Simulation summary

cubic SnS<sub>2</sub> (space group Fd-3m)
functional: HSE
remark: without LO-TO splitting
highest optical phonon frequency at Γ: 328 1/cm
measured: SnS2 (P-3m1): highest zone-centre phonon = 339 cm⁻¹ (single crystal, room-temperature far-infrared reflectivity)

rhombohedral NiPt (space group R-3m), ε<sub>biax</sub> = +2.25% in the (10-10) plane
functional: GGA-PBEsol
remark: without LO-TO splitting
highest optical phonon frequency at Γ: 234 1/cm

tetragonal MgGa<sub>2</sub>Zn<sub>2</sub> (space group I4/mmm)
functional: GGA-PBEsol
remark: without LO-TO splitting
highest optical phonon frequency at Γ: 253 1/cm

monoclinic Ga<sub>3</sub>B<sub>2</sub>As<sub>4</sub>Sb (space group Cm)
functional: PET-MAD-S 1.6 (machine-learned potential)
remark: without LO-TO splitting
highest optical phonon frequency at Γ: 584 1/cm